Calculated properties

[rSCAN] KAlGeO4 in P31c: electron effective mass = 0.47 mₑ
[DFT-LDA] CsRbSnF6 in P3m1, +2% biaxial strain in the (10-10) plane: electron effective mass = 0.67 mₑ
[RPBE] wurtzite gallium(III) phosphide in P63mc, No. 186: electron effective mass = 0.18 mₑ [expt.: GaP (F-43m): electron mass 0.25 m_e (n-type, cyclotron mass, B along [100], pulsed-field cyclotron resonance)]
[DFT (PBEsol)] YNbO4 (yttrium orthoniobate) in Cmmm, No. 65: electron effective mass = 0.82 mₑ
[DFT (PBEsol)] ScGaO3 in I4/mcm, No. 140: electron effective mass = 1.53 mₑ
[DFT (PBE)] ScInAlN3 in P3m1, No. 156: electron effective mass = 0.48 mₑ
[LAK] ordered Mg0.6Cd0.4O in I4/mmm, No. 139: electron effective mass = 0.28 mₑ
[DFT (PBEsol)] ordered Sc0.625In0.25Ga0.125N in Cm, No. 8, uniaxial [100] strain of +0.75%: electron effective mass = 0.42 mₑ
[DFT (PBE)] CuGaBr4, two-dimensional (2D) nanosheet: electron effective mass = 1.11 mₑ
[GLLB-SC] Tl3AsSe3 (thallium arsenic selenide) in R3m, No. 160: electron effective mass = 0.37 mₑ
[AM05+U] tetragonal SrTiO3 in I4/mcm, -3% biaxial strain in the (001) plane: electron effective mass = 0.74 mₑ [expt.: unstrained SrTiO3 (I4/mcm): electron mass 1.5 m_e (single crystal, quantum oscillations)]
[r2SCAN meta-GGA] pyrochlore indium digermanate: electron effective mass = 0.22 mₑ
[rev-vdW-DF2] ordered CdScIn0.5Ga0.5O4 in C2/m, No. 12: electron effective mass = 0.25 mₑ
[DFT (PBEsol)] Zn3Se2 in P4mm, No. 99 (remark: doubtful): electron effective mass = 0.25 mₑ
[WC] ordered Cs0.5Li0.5Cl0.5Br0.5 in R3m, No. 160, P = 1 GPa: electron effective mass = 0.41 mₑ
[DFT (PBE)] Cd3SeTe2 in Cm, No. 8, +1% [001] uniaxial strain, lateral dimensions fixed: electron effective mass = 0.06 mₑ
[PBE+D3(BJ)] ordered W0.25Mo0.75S1.5Se0.5 in Cm, No. 8 (remark: doubtful): electron effective mass = 0.55 mₑ
[DFT (PBEsol)] NaInW2O8 (sodium indium double tungstate) in P2, No. 3, in the unit cell of CuInW2O8: electron effective mass = 2.16 mₑ
[mBJ] Si5GeN8 in Pm: electron effective mass = 0.47 mₑ
[GLLB-SC] ordered GeSe0.5Te0.5 in Cm, No. 8, biaxially strained by +2% in the (010) plane, cell otherwise fixed: electron effective mass = 0.27 mₑ
[optB88-vdW] W2Mo2SSe7 in P3m1, -0.8% biaxial strain in the (0001) plane: electron effective mass = 0.64 mₑ
[LDA+U] Pb3HfTi2O9 in P4mm, No. 99: electron effective mass = 0.82 mₑ
[DFT (PBEsol)] Li2HCl in P4/mbm: electron effective mass = 0.46 mₑ
[DFT-LDA] ordered SnPbSe0.5Te1.5 in Pm, No. 6: electron effective mass = 0.18 mₑ